compound, symmetry, case, functional, remark, result, lab value
ScWN3, P21/m, -, MGGAC, -, calculated band-gap energy 2.1 eV, -
Ba5Ta4O15, P-3m1, -, PET-OMAD-S+D3(BJ) (machine-learned potential), -, average volume per atom 14 A^3/atom, "volume = 14.29 Å³/atom (298 K, diffraction)"
CuAu-I-type PtMn, -, +1.6% uniaxial strain along [001], MVS, "doubtful: the run may have ended in a false, metastable or unconverged electronic or spin state", average DOS within approximately ±0.4 eV of the Fermi level 0.345 states/eV per atom; maximum site-projected spin moment 4.110 Bohr magnetons, "unstrained PtMn (P4/mmm): ordered moment = 4.3 μB (for Mn, atomically ordered)"
TaNbCo2Si2, P-4m2, -1.5% biaxial strain in the (001) plane, MACE-MPA-0 (machine-learned potential), -, average volume per atom 15 A^3/atom, -